Computed values

Crystal; Space group; System; Functional; Result; measured
AuLuO2; R-3m, no. 166; temperature: 300; DFT (r2SCAN); "four-phonon scattering rate of heat-carrying phonons normalized to their total rate at 300 K (Boltzmann equation, r2SCAN functional) 24 %; Λ at κ_cum/κL = 0.5 (r2SCAN phonon BTE, 300 K) 20.7 nm"; -
ZnTc2Ti5; P4/mmm, no. 123; -; linear response in PBEsol; λ 0.72; -
Bi2YO4Br; P4/mmm, no. 123; -; rev-vdW-DF2; magnetization M 0.00 μB per atom; -
RhSr2Na; R-3m, no. 166; -; DFT (r2SCAN); "density ρ 3.16 g/cm^3; cohesive energy of the solid 2.57 eV/atom; electronic density of states at the Fermi level N(EF) 0.362 per eV per atom"; -
TiZnCu2Te4; Pmn21, no. 31; -; r²SCAN, of the electrons alone, at long wavelengths; "index of refraction (n) 3.610; birefringence 0.219"; -
RbLaSe2; R-3m; -; r²SCAN+rVV10; volume 33.6 Å³/atom; volume 33.60 Å³/atom (153 K, diffraction)
Bi2Tl2RaSe2; R-3m, no. 166; -; r²SCAN+rVV10; volume 35.1 Å³/atom; -
chalcopyrite SnCdP2; -; -; G0W0 with spin-orbit coupling; calculated band-gap energy 1.11 eV; band gap 1.17 eV (chalcopyrite)
HgMoO4; I41/a; -; hybrid DFT (HSE06); calculated smallest direct band-gap energy Eg,dir 3.18 eV; -
Mg2CuI2Br3; P21/m, no. 11; -; r²SCAN+rVV10; magnetization M 0.00 μB per atom; -
CaCO3; P6322, no. 182; -; DFT (r2SCAN); enthalpy of formation -2.42 eV/atom; CaCO3 (R-3c): formation enthalpy -1207.6 kJ/mol (298 K)
PaLa2KO6; P63/mmc, no. 194; temperature: 300; DFT (r2SCAN); "four-phonon scattering rate of heat-carrying phonons normalized to their total rate at 300 K (Boltzmann equation, r2SCAN functional) 8 %; Λ at κ_cum/κL = 0.5 (r2SCAN phonon BTE, 300 K) 13.4 nm"; -